DFT results

With DFT (PBEsol), we obtain for a substitutional Zr impurity at the Ti site (Zr_{Ti}) (site 1 of 2) in Cu2O8Ti3 in C2/m, monoclinic (1 in 6) (remark: not the ground state; doubtful) a calculated widest DOS gap near the Fermi level E_F of 0.642 eV.

Calculations on In substituting for Cd in CdCr2SnO6 in R3 (1 in 4) with hybrid DFT (HSE06) (remark: doubtful: the moment doesn't fit the electron count, so bands are partly filled on this k-mesh) yield a calculated widest DOS gap near the Fermi level E_F of 3.163 eV, a calculated energy separation between the highest filled and lowest empty states of 0.000 eV, a net spin magnetisation per cell of 24.75 μ_B and a maximum site-projected spin moment of 3.015 μ_B.

Calculations on a substitutional Co impurity at the Mo site (Co_{Mo}) in molybdenum trioxide-II in P21/m, monoclinic (1 in 8) with hybrid DFT (HSE06) yield a calculated widest DOS gap near the Fermi level E_F of 2.472 eV, a calculated energy separation between the highest filled and lowest empty states of 2.472 eV, a net spin magnetisation per cell of 3 μ_B and a maximum site-projected spin moment of 1.023 μ_B. Measurements on undoped MoO3 (α) find a band gap of 3.0 eV (approximate, reported values vary from 2.7 to 3.2 eV).

With DFT (PBEsol), we obtain for a substitutional C impurity at the O site (C_{O}) in zircon-type scandium vanadate in I41/amd, tetragonal (1 in 24) a calculated widest DOS gap near the Fermi level E_F of 0.940 eV and a calculated energy separation between the highest filled and lowest empty states of 0.940 eV. In the lab, undoped ScVO4 (I41/amd) shows an optical gap of 3.49 eV (77 K, lowest band of the luminescence excitation spectrum).

Calculations on Ru substituting for Sc in thortveitite (Sc2Si2O7) in C2/m (1 in 8) with hybrid DFT (HSE06) yield a calculated widest DOS gap near the Fermi level E_F of 2.530 eV, a calculated energy separation between the highest filled and lowest empty states of 2.530 eV, a net spin magnetisation per cell of 1 μ_B and a maximum site-projected spin moment of 0.747 μ_B.

With DFT (r2SCAN), we obtain for a substitutional Ag impurity at the Y site (Ag_{Y}) in C3N6Y2 in C2/m, monoclinic (1 in 6) a calculated widest DOS gap near the Fermi level E_F of 2.611 eV and a calculated energy separation between the highest filled and lowest empty states of 0.000 eV.

Calculations on a neutral Li interstitial in AgTlSnF6 in P312 (27-atom cell) with r2SCANh (remark: doubtful: a hybrid seldom loses a moment, so this one has probably kept a false state from its start) yield a calculated widest DOS gap near the Fermi level E_F of 3.167 eV, a calculated energy separation between the highest filled and lowest empty states of 0.000 eV, a net spin magnetisation per cell of 0.000 μ_B and a maximum site-projected spin moment of 0.000 μ_B.

With hybrid DFT (HSE06), we obtain for a substitutional Ga impurity at the Al site (Ga_{Al}) in double perovskite strontium aluminum tantalate (1 in 4) a calculated widest DOS gap near the Fermi level E_F of 5.295 eV and a calculated energy separation between the highest filled and lowest empty states of 5.295 eV.

Calculations on a neutral Cd vacancy (site 2 of 3) in MgCd5Te6 in P-4m2 (24-atom cell) with DFT-LDA (remark: doubtful) yield a calculated widest DOS gap near the Fermi level E_F of 0.888 eV.

Calculations on the neutral P vacancy (V_{P}) (site 2 of 2) in P3Rb2 in Fmmm, orthorhombic (30-atom cell) with DD-r2SCANH (remark: doubtful) yield a calculated widest DOS gap near the Fermi level E_F of 1.331 eV.

Calculations on ordered In0.125Ga0.375Al0.5Se in P3m1, trigonal with r2SCAN+D3(BJ) yield a calculated widest DOS gap near the Fermi level E_F of 1.058 eV and a calculated energy separation between the highest filled and lowest empty states of 1.058 eV.

Calculations on ordered Sn0.5Ge0.5Se0.5Te0.5 in Pm, monoclinic with r2SCAN0+SOC yield a calculated widest DOS gap near the Fermi level E_F of 0.690 eV and a calculated energy separation between the highest filled and lowest empty states of 0.690 eV.

With optB88-vdW, we obtain for a neutral Zn vacancy (site 3 of 5) in MgCd2Zn5O8 in Pm (32-atom cell) (remark: doubtful: the moment doesn't fit the electron count, so bands are partly filled on this k-mesh) a calculated widest DOS gap near the Fermi level E_F of 0.442 eV and a calculated energy separation between the highest filled and lowest empty states of 0.000 eV.

Calculations on Cs3H5Pd in P4/mbm, tetragonal with hybrid DFT (HSE06) yield a calculated widest DOS gap near the Fermi level E_F of 3.171 eV and a calculated energy separation between the highest filled and lowest empty states of 3.171 eV.

With B3PW91, we obtain for ordered In0.4Al0.6N in I-4m2, tetragonal a calculated widest DOS gap near the Fermi level E_F of 2.972 eV and a calculated energy separation between the highest filled and lowest empty states of 2.972 eV.

With DD-RSH-CAM, we obtain for a substitutional Sb impurity at the Hg site (Sb_{Hg}) (site 2 of 2) in BrCuHgSe in Pmma, orthorhombic (1 in 8) a calculated widest DOS gap near the Fermi level E_F of 1.661 eV and a calculated energy separation between the highest filled and lowest empty states of 0.000 eV.

Calculations on the neutral K vacancy (V_{K}) (18-fold site) in As2Au3K3 in R-3m, rhombohedral (32-atom cell) with hybrid DFT (HSE06) yield a calculated widest DOS gap near the Fermi level E_F of 1.552 eV and a calculated energy separation between the highest filled and lowest empty states of 0.000 eV.

With hybrid DFT (HSE06), we obtain for a substitutional Te impurity at the S site (Te_{S}) (site 4 of 4) in Hg2S2SeZn in Cm, monoclinic (1 in 12) a calculated widest DOS gap near the Fermi level E_F of 0.774 eV and a calculated energy separation between the highest filled and lowest empty states of 0.774 eV.

Calculations on a substitutional Y impurity at the La site (Y_{La}) in orthorhombic perovskite lanthanum gallate (25% Y) with hybrid DFT (HSE06) yield a calculated widest DOS gap near the Fermi level E_F of 5.448 eV and a calculated energy separation between the highest filled and lowest empty states of 5.448 eV. In experiments on undoped LaGaO3 (orthorhombic perovskite, Pnma), the band gap is 4.4 eV.

Calculations on a substitutional Pb impurity at the Ga site (Pb_{Ga}) in chalcopyrite silver gallium sulfide (1 in 16) with RS-DDH (remark: doubtful) yield a calculated widest DOS gap near the Fermi level E_F of 0.782 eV. When undoped AgGaS2 (I-42d) is measured, the band gap is 2.75 eV (298 K).

Calculations on β-gallium(II) sulfide with TASK yield a calculated widest DOS gap near the Fermi level E_F of 2.614 eV and a calculated energy separation between the highest filled and lowest empty states of 2.614 eV. Experiment gives GaS (P63/mmc) a band gap of 2.5 eV.

Calculations on a substitutional Nb impurity at the W site (Nb_{W}) in triclinic copper tungstate (1 in 4) with r2SCAN+rVV10 (remark: not the ground state) yield a calculated widest DOS gap near the Fermi level E_F of 1.168 eV and a calculated energy separation between the highest filled and lowest empty states of 0.120 eV. As measured, undoped CuWO4 (triclinic, wolframite-related, P-1) has a band gap of 2.3 eV (300 K, optical absorption).

Calculations on a substitutional Ag impurity at the Mn site (Ag_{Mn}) in CaMnSe3Sr in Cmcm, orthorhombic (1 in 6) with hybrid DFT (HSE06) (remark: not the ground state) yield a calculated widest DOS gap near the Fermi level E_F of 2.031 eV, a calculated energy separation between the highest filled and lowest empty states of 0.000 eV, a net spin magnetisation per cell of 24 μ_B and a maximum site-projected spin moment of 4.391 μ_B.

With HSE06+D3(BJ), we obtain for a substitutional H impurity at the O site (H_{O}) in AgCNO in P21/m, monoclinic (1 in 8) a calculated widest DOS gap near the Fermi level E_F of 3.026 eV, a calculated energy separation between the highest filled and lowest empty states of 1.366 eV, a net spin magnetisation per cell of 1 μ_B and a maximum site-projected spin moment of 0.305 μ_B.